Calculated properties

When Ir2NiPt2 [R-3m] is calculated with r²SCAN, the density of states within about 0.2 eV of the Fermi energy is 0.963 states/eV per atom, the near-E$_F$ spin polarization is -10.81 % and the largest on-site spin moment is 1.037 Bohr magnetons. We ran TM on GaFe$_3$ [Immm] (uniaxial strain ε = +2% along [010]) and found that its density of states within about 0.2 eV of the Fermi energy is 0.532 states/eV per atom, its average Fermi velocity is 4.049 10⁵ m/s, its near-E$_F$ spin polarization is -18.98 % and its largest on-site spin moment is 2.428 Bohr magnetons. As measured, unstrained GaFe3 (Fm-3m) has an ordered moment of 1.5 μB (for Fe, 298 K, site A). When Ba3Sc2S6 [I4/mmm] (on the lattice of Ba3Lu2S6) is calculated with PBEsol (remark: doubtful), the static dielectric constant is 25. We ran SCAN on TiSe$_2$ [P2$_1$/c] (remark: doubtful: the gap is so narrow that the bands may be crossed or inverted) and found that its computed E$_g$ is 0.1 eV. As measured, TiSe2 (1T, normal state (1x1x1), P-3m1) has a band gap of 0.08 eV (300 K, ARPES).